First-principles data

| crystal | symmetry | system | theory | remark | V/N [Å^3/atom] | experiment |
|---|---|---|---|---|---|---|
| Ni3AuC | Pm-3m, #221 | - | r2SCAN+rVV10 | - | 11.0 | - |
| Ir3NiCu2 | P4mm, #99 | - | r2SCAN | - | 12.8 | - |
| γ′-Co4N | - | under an applied pressure of 4 GPa | PET-OMat-S (machine-learned potential) | - | 10.1 | - |
| CaMn2As2 | P-3m1, #164 | - | PBEsol | not the ground state | 18.1 | - |
| Ca4AuO5 | I4/m, #87 | - | r2SCAN | - | 13.7 | - |
| Zn4Hg3Se3Te4 | R3m, #160 | ε_biax = +1% in the (0001) plane | SevenNet-0 (machine-learned potential) | - | 30.1 | - |
| Y2TiIr3 | P4/mmm, #123 | - | LAK | - | 18.8 | - |
| Au3Cu2 | P-3m1, #164 | - | r2SCAN | - | 16.4 | - |
| Ge5C | Fmmm, #69 | - | PET-OMAD-S (machine-learned potential) | - | 20.1 | - |
| Zr3TiS8 | R-3m, #166 | - | PET-MAD-S 1.6+D3(BJ) (machine-learned potential) | - | 22.3 | - |
| PdAg6Au2In3 | P3m1, #156 | - | MACE-MPA-0 (machine-learned potential) | - | 18.9 | - |
| Hf2OBr5 | I4/mmm | - | SevenNet-l3i5 (machine-learned potential) | - | 33.1 | - |
| YCuPb | P6_3/mmc, #194 | - | PBEsol | - | 21.8 | - |
| MgPd4Ag4 | I4/mmm, #139 | ε_biax = -1.5% in the (110) plane | MACE-MPA-0 (machine-learned potential) | - | 16.4 | - |
| MgNb2O6 | P-31m, #162 | - | SevenNet-l3i5 (machine-learned potential) | - | 12.2 | MgNb2O6 (Pbcn): volume = 11.31 Å³/atom (diffraction) |
| Cd3ZnS3Te | P3m1, #156 | -2% [11-20] uniaxial strain | N12 | - | 25.4 | - |
| Mg6RhPt5 | Cmmm, #65 | - | BEEF-vdW | - | 16.0 | - |
| BaSr3O8 | Pmm2, #25 | - | TPSS | - | 18.7 | - |
| Ba4SbTe2I | F222, #22 | - | r2SCAN | - | 44.5 | - |
| BeHg3Se2Te2 | Pmm2, #25 | - | SG4 | - | 28.2 | - |
| C6H4Br2O2S | Pc, #7 | - | r2SCAN+D3(BJ) | - | 13.5 | - |
| Ga6AlSb6As | R3m | at 2 GPa | r2SCAN | - | 27.2 | - |
| PbSi5Ge6 | C222 | - | GFN1-xTB (tight binding) | - | 24.4 | - |
| Sc2ZnAl | P4/mmm, #123 | - | PBEsol | - | 18.4 | - |